According to PBEsol, Ti2Ir [Fd-3m] has an electronic DOS in a window of about ±0.4 eV centered on the Fermi energy of 1.254 states/eV per atom. According to DD-r2SCANH, monoclinic C14H8S2 [P21/c] has a calculated smallest direct gap of 4.535 eV. In the lab, C14H8S2 (P21/c) shows an optical gap of 3.25 eV (powder, absorption edge in diffuse reflectance). At the rVV10 level, γ-glycine (C2H5NO2) [P31] (at 1 GPa) (remark: doubtful) shows a directionally averaged hole effective mass (harmonic mean) of 5.086 m₀. According to PET-OMat-S (machine-learned potential), GeSi5 [R32] has an elastic modulus C44 of 49.91 GPa, a polycrystalline Poisson's ratio ν (Hill average) of 0.206, a hardness (Vickers, empirical estimate) of 8.728 GPa, a v_L (polycrystal) of 7.439 km s⁻¹, a polycrystalline transverse sound velocity of 4.525 km s⁻¹ and a Debye temperature from elastic constants of 540.4 K. At the r2SCAN level, In4GaSb2As3 [Cm] (+1% biaxial strain in the (100) plane) shows an E_strain of 1.913 meV/atom and an average in-plane stress (σ_xx + σ_yy)/2 (tensile > 0) of 1.048 GPa. According to MACE-MPA-0 (machine-learned potential), tetragonal MoCo4Al5 [P4/mmm] has a mean atomic volume of 12.3 Å3/atom. At the PBEsol level, rhombohedral Cu6S3Se2Te [R3m] shows a mean atomic volume of 18.9 Å3/atom. According to MN15-L, rhombohedral KRuO3 [R-3] has an electronic DOS in a window of about ±0.2 eV centered on the Fermi energy of 0.478 states/eV per atom. According to r2SCAN+rVV10, tetragonal CuSnBi [I4mm] has a heat of formation of 0.22 eV atom⁻¹. At the DD-RSH-CAM level, monoclinic C13H11Br2N2Sb [Cm] shows a calculated band gap of 4.39 eV. At the HSE06 level, Y4Co2Sn5 [C2/m] (-0.5% biaxial strain in the (010) plane) shows an electronic DOS in a window of about ±0.4 eV centered on the Fermi energy of 0.426 states/eV per atom, an E_strain of 0.508 meV/atom and an average in-plane stress (σ_xx + σ_yy)/2 (tensile > 0) of -0.778 GPa. At the MS1 level, Nb (sheared by +5.4% between the [110] and [001] axes) (remark: doubtful: the k-mesh, or the interpolation on it, may be too coarse) shows an E_strain of 2.694 meV/atom and a shear stress of 0.808 GPa. At the PBEsol level, rhombohedral Ca2TaSnO6 [R3] shows a mean atomic volume of 13.2 Å3/atom. At the TM level, SnCd3S4 [Pm] shows a calculated smallest direct gap of 1.443 eV. According to r2SCAN+D3(BJ), tetragonal CdSn3O4 [I4mm] has a heat of formation of -1.30 eV atom⁻¹. At the PBEsol level, rhombohedral Zn3InGaSe6 [R3] shows a heat of formation of -0.60 eV atom⁻¹.